Computed values

trigonal CdSbP (P3m1, #156) by optB88-vdW (remark: without LO-TO splitting) → highest zone-center phonon frequency 219 cm⁻¹
wolframite-type nickel(II) molybdate, [100] axis strained by +2.4%, remaining dimensions unchanged by PET-OMat-S (machine-learned potential) (remark: not the ground state; without LO-TO splitting) → highest zone-center phonon frequency 785 cm⁻¹ [expt.: unstrained NiMoO4 (P2/c): highest zone-centre phonon 852 cm⁻¹ (polycrystal, 295 K, Raman spectroscopy)]
triclinic Cd₂MgZn₃Se₆ (P1, #1) by DFT (r2SCAN) (remark: without LO-TO splitting) → highest zone-center phonon frequency 297 cm⁻¹
tetragonal Cs₂SrCl₄ (I4/mmm, #139) by PBEsol+D3 (remark: without LO-TO splitting) → highest zone-center phonon frequency 281 cm⁻¹
Al4As3Sb (R3m) by DFT (LDA) (remark: without LO-TO splitting) → highest zone-center phonon frequency 383 cm⁻¹
rhombohedral Cs₄LiI₅ (R-3m, #166) by MACE-MPA-0 (machine-learned potential) (remark: without LO-TO splitting) → highest zone-center phonon frequency 184 cm⁻¹
hexagonal Ta₃AlC₂ (P6₃/mmc, #194), [0001] axis strained uniaxially by +1% by PET-OMAD-S (machine-learned potential) (remark: without LO-TO splitting) → highest zone-center phonon frequency 653 cm⁻¹
L12 NbRu₃ by MACE-MPA-0 (machine-learned potential) (remark: without LO-TO splitting) → highest zone-center phonon frequency 158 cm⁻¹
CsMg4PAs2 (P4/mmm), +2% biaxial strain in the (100) plane, other dimensions held by DFT (r2SCAN) (remark: without LO-TO splitting) → highest zone-center phonon frequency 317 cm⁻¹
Ca2PdZn2 (Immm) by PET-OMat-S (machine-learned potential) (remark: without LO-TO splitting) → highest zone-center phonon frequency 207 cm⁻¹
hexagonal BaLaCu₄ (P6/mmm, #191) by PET-OMat-S (machine-learned potential) (remark: without LO-TO splitting) → highest zone-center phonon frequency 167 cm⁻¹
rock-salt InN (Fm-3m) by DFT (PBEsol) (remark: without LO-TO splitting) → highest zone-center phonon frequency 273 cm⁻¹ [expt.: InN (F-43m): highest zone-centre phonon 457 cm⁻¹ (film, Raman scattering)]
trigonal RbK₃Na₂As₂ (P3m1, #156), [11-20] axis strained uniaxially by -3% by PET-OMat-S (machine-learned potential) (remark: without LO-TO splitting) → highest zone-center phonon frequency 170 cm⁻¹
rhombohedral MgO (magnesia) (R3m, #160) by DFT (r2SCAN) (remark: without LO-TO splitting) → highest zone-center phonon frequency 660 cm⁻¹ [expt.: MgO (rocksalt, Fm-3m): highest zone-centre phonon 401 cm⁻¹ (powder, IR absorption)]
InSbGeTe4 (R3m), +1% biaxial strain in the (0001) plane by r²SCAN+rVV10 (remark: without LO-TO splitting) → highest zone-center phonon frequency 169 cm⁻¹
cubic TaW₂Mo (F-43m, #216) by DFT (PBEsol) (remark: without LO-TO splitting) → highest zone-center phonon frequency 232 cm⁻¹
β-niobium subnitride (P-31m, #162) by PET-OMat-S (machine-learned potential) (remark: without LO-TO splitting) → highest zone-center phonon frequency 560 cm⁻¹
orthorhombic TaRhAl (Imma, #74), same cell size and shape as TaCuAl by MACE-MPA-0 (machine-learned potential) (remark: without LO-TO splitting) → highest zone-center phonon frequency 522 cm⁻¹
hexagonal BP (boron monophosphide) (P-6m2, #187), [1-100] axis strained by -3%, remaining dimensions unchanged by DFT (LDA) (remark: without LO-TO splitting) → highest zone-center phonon frequency 1052 cm⁻¹ [expt.: unstrained BP (zinc blende, F-43m): highest zone-centre phonon 794 cm⁻¹ (300 K, Raman scattering)]
orthorhombic Hg₃S₂Se (Cmc2₁, #36) by PET-OMat-S+D3(BJ) (machine-learned potential) (remark: without LO-TO splitting) → highest zone-center phonon frequency 270 cm⁻¹
orthorhombic Ti₂SnO₆ (Ima2, #46) by rigid-ion Morse (force field) (remark: without LO-TO splitting) → highest zone-center phonon frequency 947 cm⁻¹
rhombohedral WCl₃ (tungsten trichloride) (R-3c, #167) by DFT (PBEsol) (remark: doubtful: a missing or small moment may come from starting with too little spin, or none; without LO-TO splitting) → highest zone-center phonon frequency 385 cm⁻¹
monoclinic Cd₃Zn₂Se₃STe (Cm, #8) by HSE12s (remark: without LO-TO splitting) → highest zone-center phonon frequency 298 cm⁻¹
L10 VPt by PET-OMAD-S (machine-learned potential) (remark: without LO-TO splitting) → highest zone-center phonon frequency 232 cm⁻¹
cubic RuPtGaAl (F-43m, #216) by MACE-MPA-0 (machine-learned potential) (remark: without LO-TO splitting) → highest zone-center phonon frequency 266 cm⁻¹
trigonal Ni₂In₃ (P-3m1, #164) by DFT (r2SCAN) (remark: without LO-TO splitting) → highest zone-center phonon frequency 211 cm⁻¹
orthorhombic WMoRuCu (Pmm2, #25) by hybrid DFT (HSE06) (remark: without LO-TO splitting) → highest zone-center phonon frequency 258 cm⁻¹
trigonal CdIr₂Sn₂ (P-3m1, #164), (0001) biaxial strain, ε = +1% by hybrid DFT (HSE06) (remark: without LO-TO splitting) → highest zone-center phonon frequency 204 cm⁻¹
Cs2TiSe3 (Cmcm), -1% biaxial strain in the (010) plane by DFT (r2SCAN) (remark: without LO-TO splitting) → highest zone-center phonon frequency 353 cm⁻¹
tetragonal TaPt (P4/mmm, #123) by DFT (r2SCAN) (remark: without LO-TO splitting) → highest zone-center phonon frequency 161 cm⁻¹
Fe2PtPd (P4/mmm) by SevenNet-l3i5 (machine-learned potential) (remark: without LO-TO splitting) → highest zone-center phonon frequency 208 cm⁻¹
monoclinic Na₂CaHfTe₄ (P2/m, #10), (001) biaxial strain, ε = -2.4% by DFT (PBEsol) (remark: without LO-TO splitting) → highest zone-center phonon frequency 219 cm⁻¹